DFT results

formula; symmetry; expt.; functional; result
trigonal UTlRbCl6; P-31c; -; r2SCAN+U; saturation magnetic polarisation J_s 0.070 T
D03 NiFe3; -; -; DFT-r2SCAN; ΔH_f 0.0 eV per atom
FeIrAl2; I4/mmm; -; DFT-r2SCAN; volume 13 Å3/atom
monoclinic In2Au7Ge2; C2/m; -; DFT-r2SCAN; "ε_2^inter(0.5 eV) 120; ε_2^inter(0.75 eV) 81; ε_2^inter(1 eV) 57; ε_2^inter(1.25 eV) 46; ε_2^inter(1.5 eV) 40; ε_2^inter(2 eV) 26"
monoclinic ZrTeS2; P2_1/m; -; r2SCAN+rVV10; "n(Zr 4d) per atom summed over filled states 2.7; n(Te 5s) per atom summed over filled states 1.9; normalized first moment of the occupied Te 5s projected density of states about the VBM -10.95 eV; n(Te 5p) per atom summed over filled states 4.0; normalized first moment of the occupied Te 5p projected density of states about the VBM -2.87 eV; n(S 3p) per atom summed over filled states 4.6"
tetragonal Sn2ZnCa; P4/mmm; -; DFT-r2SCAN; "C11 70.9 GPa; C12 42.7 GPa; C13 35.1 GPa; C33 78.4 GPa; C44 20.1 GPa; C66 25.5 GPa"
orthorhombic CrGaTe3; Pnma; -; r2SCAN+rVV10 shifted to the HSE06 gap; "refractive index for 589 nm light polarised parallel to the a-axis 3.82; b-axis refractive index at 589 nm 3.62; refractive index n_c at 589 nm 3.71"
hexagonal Zn3Pt2NiY3; P-62m; -; DFT-r2SCAN; "average volume of yttrium atoms by Bader partitioning 14.9 Å3; average volume of nickel atoms by Bader partitioning 17.7 Å3; average volume of platinum atoms by Bader partitioning 27.8 Å3; average volume of zinc atoms by Bader partitioning 17.2 Å3"
MnSb2O6; P-31m; MnSb2O6 (P321): band gap = 1.78 eV (nanostructure, photoacoustic spectroscopy); GW (G₀W₀@r2SCAN); "theoretical E_g^dir 3.26 eV; theoretical E_g^SOC 3.26 eV; VBM quasiparticle weight Z 0.74; Z_CBM 0.83"
C5H10ClN3; P212121; -; r2SCAN+rVV10; "n(C 2p) per atom summed over filled states 2.9; normalized first moment of the occupied C 2p projected density of states about the VBM -4.65 eV; n(H 1s) per atom summed over filled states 0.6; normalized first moment of the occupied H 1s projected density of states about the VBM -5.79 eV; n(N 2p) per atom summed over filled states 3.5; normalized first moment of the occupied N 2p projected density of states about the VBM -5.32 eV"
trigonal Mg2AgRb3Cl8; P-3m1; -; r2SCAN+rVV10; energy separation between the two highest valence bands 0.00 eV
β-BiB3O6; P2_1/c; BiB3O6 (C2): bulk modulus = 38 GPa (high-pressure powder XRD); DFT-r2SCAN; bulk modulus K 96 GPa
tetragonal Cu5ZrSc4; P4/mmm; -; DFT-r2SCAN; "C11 147 GPa; C12 76.9 GPa; C13 77.4 GPa; C33 150 GPa; C44 47.6 GPa; C66 49.1 GPa"
monoclinic Sr3B6O11F2; P2_1; -; r2SCAN shifted to the HSE06 gap; "RI (long-wavelength limit) 1.61; ε_∞ 2.59; n at 589 nm 1.62; optical birefringence (λ → ∞) 0.039; Δn at 589 nm 0.040; V-number 88"
La2YMg3Ir2Pt; Amm2; -; DFT-r2SCAN; "average volume of lanthanum atoms by Bader partitioning 22.4 Å3; average volume of yttrium atoms by Bader partitioning 16.3 Å3; average volume of magnesium atoms by Bader partitioning 7.3 Å3; average volume of iridium atoms by Bader partitioning 36.4 Å3; average volume of platinum atoms by Bader partitioning 42.5 Å3"
tetragonal Pb3In5; P4/mmm; -; DFT-r2SCAN; "n(In 5s) per atom summed over filled states 1.3; centre of gravity of the occupied In 5s states with respect to the Fermi energy -4.48 eV; n(In 5p) per atom summed over filled states 1.7; centre of gravity of the occupied In 5p states with respect to the Fermi energy -3.61 eV; n(Pb 6s) per atom summed over filled states 1.8; centre of gravity of the occupied Pb 6s states with respect to the Fermi energy -8.16 eV"